Calculated properties

[r2SCAN meta-GGA] orthorhombic CuO2Pt [Pmmm]: ρ_calc = 10.15 g cm⁻³, energy above the convex hull of competing phases = 62 meV per atom, E_coh = 4.42 eV atom⁻¹, total DOS at the Fermi energy = 0.34 per eV per atom
[r2SCAN meta-GGA] InAlO2 [R-3m]: magnetic moment = 0.00 Bohr magnetons per atom
[r2SCAN+rVV10] rhombohedral CCdN2 [R-3m]: heat of formation = -0.05 eV atom⁻¹
[HSEsol] CdGeP2 chalcopyrite: heat of formation = -0.15 eV atom⁻¹; vs experimental value: formation enthalpy = -97.2 kJ/mol
[HSE06 hybrid DFT] Mg3HgS4 [P-43m]: computed bandgap energy = 3.02 eV
[Boltzmann equation in r2SCAN+rVV10] ScGe3Te6 [P21/m]: relative coherence contribution to the lattice thermal conductivity at 300 K (BTE, r2SCAN) = 13.00 %, mean relative spectral width of the phonon modes at 300 K from Boltzmann transport theory at the r²SCAN level = 2.80 %
[r2SCAN meta-GGA] tetragonal AlGe7Zr4 [I-4m2]: heat of formation = -0.64 eV atom⁻¹
[r2SCAN0, of the electrons alone, at long wavelengths] calcite-type AlBO3: birefringence magnitude = 0.067, real part of the refractive index = 1.705
[HSE06 with spin-orbit coupling where it matters, over all directions] chalcopyrite AgAlSe2 [I-42d]: me* = 0.18 m_e
[DFT (PBEsol)] rhombohedral ordered Hf0.75Ti0.25N [R-3m]: heat of formation = -1.87 eV atom⁻¹
[Boltzmann equation in r2SCAN] calcite-type BGaO3: relative coherence contribution to the lattice thermal conductivity at 300 K (BTE, r2SCAN) = 2.00 %, max/min LTC anisotropy at 300 K (DFT-r2SCAN + BTE) = 1.04, lowest directional κL at 300 K (r2SCAN, phonon BTE) = 16.93 W/m-K, mean relative spectral width of the phonon modes at 300 K from Boltzmann transport theory at the r²SCAN level = 1.10 %, mean κ_lat at T = 300 K obtained by solving the phonon Boltzmann equation with r2SCAN force constants = 17.13 W/m-K, average lattice thermal conductivity at 300 K for a grain size of 20 nm (r2SCAN) = 6.81 W/m-K
[r2SCAN meta-GGA] cubic OZn [F-43m]: high-frequency dielectric constant ε∞ = 4.51, lowest optical phonon frequency at Γ = 390 cm-1, maximum zone-center phonon frequency with LO-TO splitting = 559 cm-1, mean polar phonon frequency = 390 cm-1; vs experimental value: OZn (wurtzite, P63mc): electronic permittivity = 3.73 (300 K, square of refractive index)
[r2SCAN, for the best-conducting or the mean polarisation] tetragonal Hf4MoN4 [I4/m] (remark: above a zero of ε1 at 0.39 eV that is too damped to count): lowest plasmon excitation energy (polarization-averaged or polarized along the best-conducting direction) = 19.68 eV
[HSE06 hybrid DFT] wurtz-stannite CdLi2S4Sn: computed minimum vertical gap between the valence and conduction bands = 3.09 eV, ρ_calc = 3.39 g cm⁻³, energy above the convex hull of competing phases = -11 meV per atom; vs experimental value: band gap = 3.26 eV (powder, diffuse reflectance)
[r2SCAN meta-GGA] rhombohedral Ba2BiNbO6 [R-3]: optical dielectric constant calculated with r2SCAN = 5.47
[r2SCAN+U] tetragonal MgO4Ti2 [P4_1]: shear modulus of elasticity = 65 GPa, Young modulus = 173 GPa